DFT results

Cu2CdSnSeTe3 (Cm, #8), +3% strain applied along the [010] axis | GGA-PBEsol | atomic volume 28.3 Å^3/atom
strontium tin fluoride SrSnF6 (Fm-3m, #225) | HSE06 hybrid DFT | atomic volume 21.2 Å^3/atom
MgCd3SeTe3 (R3m) | HSE06 hybrid DFT | atomic volume 33.1 Å^3/atom
intermetallic RhCu4Al5 (P4/mmm, #123) | GGA-PBEsol | atomic volume 13.0 Å^3/atom
NiCu2Sn4 (C2/m) | r2SCAN+rVV10 | atomic volume 18.7 Å^3/atom
Lu3ScB8 (P6/mmm), -1% biaxial strain in the (11-20) plane | r2SCAN+SOC | atomic volume 10.6 Å^3/atom
IrPS (Pmn21) | r2SCAN-L | atomic volume 15.9 Å^3/atom
sodium aluminum sulfide NaAlS2 (R-3m, #166) | r2SCAN+D3(BJ) | atomic volume 17.4 Å^3/atom
magnesium iron oxide MgFe2O3 (C2/m, #12), at 3 GPa | r2SCAN meta-GGA (remark: not the ground state) | atomic volume 9.5 Å^3/atom
hexagonal diamond elemental silicon | PET-OMAD-S (machine-learned potential) | atomic volume 20.0 Å^3/atom; vs experimental value: Si (Fd-3m): volume = 20.02 Å³/atom (diffraction)
alpha-CF4 (C2/c) | r2SCAN+D4 | atomic volume 12.6 Å^3/atom; vs experimental value: volume = 13.32 Å³/atom (diffraction)
AlB2 (P6/mmm) | DFT-LDA | atomic volume 8.3 Å^3/atom
magnesium copper gallium selenide MgCuGaSe3 (Cm, #8) | PET-MAD-S 1.6 (machine-learned potential) | atomic volume 23.4 Å^3/atom
Hf3S4Te2 (C2/m, #12), biaxial ε∥ = +2%, (100) plane | r2SCAN+D3(BJ) | atomic volume 27.0 Å^3/atom
PdAuSn4 (P4/mmm) | HSE06 hybrid DFT | atomic volume 23.9 Å^3/atom
ZrMo2AlN4 (P3m1) | r2SCAN meta-GGA | atomic volume 12.4 Å^3/atom
zirconium trialuminide (R-3m, #166) | PET-OMAD-S (machine-learned potential) | atomic volume 16.9 Å^3/atom; vs experimental value: ZrAl3 (I4/mmm): volume = 17.26 Å³/atom (diffraction)
intermetallic BaMgCu (P4/nmm, #129) | HSE12s | atomic volume 31.9 Å^3/atom
MgCdZn2Se2S2 (C2, #5), biaxial ε∥ = -2.25%, (001) plane | HSE06 hybrid DFT | atomic volume 23.1 Å^3/atom
calcium lanthanum niobium oxide Ca2LaNbO6 (C2/m, #12) | AM05 | atomic volume 14.1 Å^3/atom
TlHCl (I4/mmm, #139) | PET-MAD-S 1.6 (machine-learned potential) | atomic volume 27.6 Å^3/atom
intermetallic Sr5CaAg4Zn2 (C2/m, #12), at 8 GPa | r2SCAN+D4 | atomic volume 23.9 Å^3/atom
2H-chromium disulfide | HSE06+D3 | atomic volume 16.0 Å^3/atom
Co3RuGeSi3 (R3, #146) | r2SCAN meta-GGA | atomic volume 11.6 Å^3/atom
yttrium sesquisulfide (C2/m, #12) | GGA-PBEsol | atomic volume 25.0 Å^3/atom; vs experimental value: Y2S3 (P21/m): volume = 23.57 Å³/atom (293 K, diffraction)
potassium gallium hydride K2GaH5 (P4/mmm, #123) | r2SCAN meta-GGA | atomic volume 15.3 Å^3/atom
nickel monoboride (Pnma, #62) | DFT-LDA | atomic volume 7.7 Å^3/atom; vs experimental value: NiB (Cmcm): volume = 8.02 Å³/atom (diffraction)
L12 NbIr3, +3% strain applied along the [111] axis | SCAN | atomic volume 14.6 Å^3/atom; vs experimental value: unstrained NbIr3 (Pm-3m): volume = 14.72 Å³/atom (diffraction)
silver cadmium aluminum telluride AgCd2AlTe4 (I-42m, #121), at 6 GPa | GGA-PBEsol | atomic volume 28.8 Å^3/atom
intermetallic Pt5Cu4 (I4/mmm, #139) | MACE-MPA-0 (machine-learned potential) | atomic volume 14.1 Å^3/atom
calcium gold zinc silicide CaAuZn2Si (I4mm, #107), -3.6% strain applied along the [100] axis | PET-OMAD-S (machine-learned potential) | atomic volume 17.9 Å^3/atom
ordered Sr0.5Ca0.5F2 (I41/amd, #141) | DFT-LDA | atomic volume 13.8 Å^3/atom